Computed values

Calculations on a freestanding sheet of MoSeTe (space group Cm) (3 layers) with PBE+D3(BJ) yield an avg. NN distance r$_{NN}$ of 2.591 Å, a separation of the outermost nuclei along the surface normal of 17.10 Å and an average interlayer spacing of 6.668 Å.
With r2SCAN, we obtain for NbCd$_3$(111) surface (space group Pm$\bar{3}$m) (12.2 Å film) a DOS within ~0.2 eV of E$_F$ of 0.997 states/eV per atom.
Calculations on ordered Zr$_{0.5}$Ti$_{0.5}$O$_2$(100) surface (space group I$\bar{4}$m2) (7.7 Å film) with LDA yield a surface formation energy of 0.9 J/m2.
With PBE, we obtain for pyrochlore La2Ti2O7 (space group Fd-3m) a cell volume per atom of 13 A^3/atom. Measurements on La2Ti2O7 (P21) find a volume of 12.65 Å³/atom (diffraction).
With PBEsol, we obtain for Sn$_2$Si$_4$C$_3$Ge$_3$ (space group Pmm2) an a-axis lattice constant of 3.624 Å, a b-axis length of 11.12 Å and a c of 5.084 Å.
Calculations on TiFeB$_2$(110) surface (space group Pmn2$_1$) (8.0 Å film) with PBE (remark: not the ground state) yield a magnetic moment of 0.2 μ_B/atom.
With HSE06, we obtain for trirutile cobalt(II) tantalate(001) surface (9.0 Å film) a computed band-gap energy of 3.5 eV. Experiment gives CoTa2O6 (P42/mnm) an optical gap of 3.22 eV (taking the gap as direct, at an unstated temperature, by diffuse reflectance, on a powder).
With r2SCAN, we obtain for TaNb$_5$N$_6$ (space group R32) an a-axis lattice constant of 5.111 Å and a c of 17.27 Å.
Calculations on AgInTeSe (space group Pmm2) with r2SCANh (remark: doubtful: it includes the strain energy of another functional's geometry) yield an energy of mixing ΔE$_{mix}$ (reference states: AgInTe$_2$ and AgInSe$_2$, both in space group P$\bar{4}$m2) of 14.38 meV per atom.
With PBE+D3(BJ), we obtain for a freestanding sheet of ordered Hf$_{0.75}$Zr$_{0.25}$Se$_2$ (space group P$\bar{3}$m1) (2 layers) an IP of 5.5 eV.
Calculations on ordered Si$_{0.5}$Ge$_{0.5}$(001) surface (space group Pmma) (5.6 Å film, hydrogen-capped) with vdW-DF2 (remark: doubtful: it includes the strain energy of another functional's geometry) yield a surface energy γ relative to the bulk crystal and gas-phase H$_2$ of 0.575 J/m2.
Calculations on Co3Au (space group Pm-3m) with PBE yield an enthalpy of formation of 0.2 eV atom⁻¹.
With PBE+D3(BJ), we obtain for a neutral Se vacancy (site 4 of 4) in W3MoS4Se4 (space group P1) (24-atom cell, from the pure elements) a formation enthalpy of 2.9 eV.
With r2SCAN, we obtain for In substituting for Zn (site 2 of 2) in Mg3CdZn2O6 (space group P3m1) (1 in 6) (remark: doubtful) a substitution energy E$_{sub}$ of 1.0 eV.
With PBE, we obtain for the (100) surface of Fe3Co2Pd (space group Cmmm) (8.0 Å film) a magnetic moment of 2.1 μ_B/atom.
With PET-OMat-S (machine-learned potential), we obtain for Ni2GaSb (space group Pmn21) a cell volume per atom of 15 A^3/atom.
Calculations on a substitutional nitrogen impurity at the oxygen site (site 1 of 5) in ordered Mg$_{0.2}$Zn$_{0.8}$O (space group Cm) (1 in 15) with PBEsol yield an a-axis lattice constant of 10.70 Å, a b-axis length of 3.231 Å, a c of 7.885 Å, an average distance from the dopant site to its 4 nearest neighbors of 1.932 Å and a per-atom volume change ΔV/V$_0$ of -0.066 %.
With PBEsol, we obtain for ScAl$_2$InO$_6$ (space group R3) a cell volume per atom of 10 A^3/atom.
Calculations on TiNbSi$_4$ (space group F222) with PET-MAD-S 1.6 (machine-learned potential) yield a Voigt–Reuss–Hill shear modulus of 125.8 GPa and a Hill-averaged Young's modulus of 293.8 GPa.
Calculations on a freestanding sheet of W$_4$S$_3$O$_5$ with PBEsol yield an a-axis lattice constant of 5.857 Å, a b-axis length of 10.06 Å and a separation of the outermost nuclei along the surface normal of 3.381 Å.
With LDA, we obtain for Ni$_2$CuSn(001) surface (space group Cmcm) (6.5 Å film) a DOS within ~0.2 eV of E$_F$ of 0.621 states/eV per atom.
Calculations on a substitutional titanium impurity at the scandium site in ScVC$_2$ (space group R$\bar{3}$m) (25% Ti) with revPBE yield a DOS within ~0.4 eV of E$_F$ of 0.299 states/eV per atom.
With PBEsol, we obtain for Pb$_5$S$_3$SeTe (space group R3m) (remark: doubtful: the gap is so narrow that the bands may be inverted) a harmonic mean of the directional hole effective masses of 0.107 m₀.
With PBEsol, we obtain for a substitutional boron impurity at the carbon site (site 6 of 8) in HfSiC$_2$ (space group P1) (1 in 16) an a-axis lattice constant of 3.310 Å, a b-axis length of 5.720 Å, a c of 10.98 Å, an average distance from the dopant site to its 4 nearest neighbors of 2.189 Å and a per-atom volume change ΔV/V$_0$ of -1.199 %.
With PET-OMat-S (machine-learned potential), we obtain for CoNiGe$_2$Si$_2$(11$\bar{2}$0) surface (space group R3m) (3.9 Å film) a surface formation energy of 1.1 J/m2.
With PBEsol, we obtain for a (110) thin film of aluminum monophosphide (AlP) (about 12 Å thick, with Sb for the outermost P) a work function of 4.4 eV.
With SevenNet-0 (machine-learned potential), we obtain for Ti$_4$Fe$_5$CoGa$_2$ (space group Amm2) a Voigt–Reuss–Hill shear modulus of 47.36 GPa, a Hill-averaged Young's modulus of 128.6 GPa, a maximum zone-centre phonon frequency ω$_{max}$ of the modelled cell of 335.1 cm^-1, an energy of mixing ΔE$_{mix}$ (reference states: Ti$_2$Fe$_3$Ga and Ti$_2$Co$_3$Ga, both in space group P63/mmc) of -3.388 meV per atom, a Poisson's ratio (Voigt–Reuss–Hill average) of 0.358 and a longitudinal sound velocity v$_l$ (polycrystalline) of 5.517 km s⁻¹.
With r2SCAN, we obtain for AgAu (space group P4/mmm) a DOS within ~0.4 eV of E$_F$ of 0.246 states/eV per atom.
Calculations on the (11-20) surface of GaAlN2 (space group P3m1) (9.4 Å film) with PET-OMat-S (machine-learned potential) yield a surface formation energy of 2.0 J/m2.
With PBEsol, we obtain for a substitutional cadmium impurity at the indium site (site 1 of 3) in ordered In$_{1.5}$Al$_{0.5}$O$_3$ (space group R3) (1 in 12) a substitution energy E$_{sub}$ of 3.0 eV.
With PET-OMat-S (machine-learned potential), we obtain for ordered In$_{0.5}$Ga$_{1.5}$S$_3$ (space group R3) a Voigt–Reuss–Hill shear modulus of 21.80 GPa, a Hill-averaged Young's modulus of 59.68 GPa, a maximum zone-centre phonon frequency ω$_{max}$ of the modelled cell of 341.4 cm^-1, an energy of mixing ΔE$_{mix}$ (reference states: In$_2$S$_3$ and Ga$_2$S$_3$, both in space group R$\bar{3}$c) of 10.51 meV per atom, a Poisson's ratio (Voigt–Reuss–Hill average) of 0.369 and a longitudinal sound velocity v$_l$ (polycrystalline) of 4.922 km s⁻¹.
With LDA, we obtain for a freestanding sheet of WSeTe (space group Imm2) (2 layers) an IP of 5.1 eV.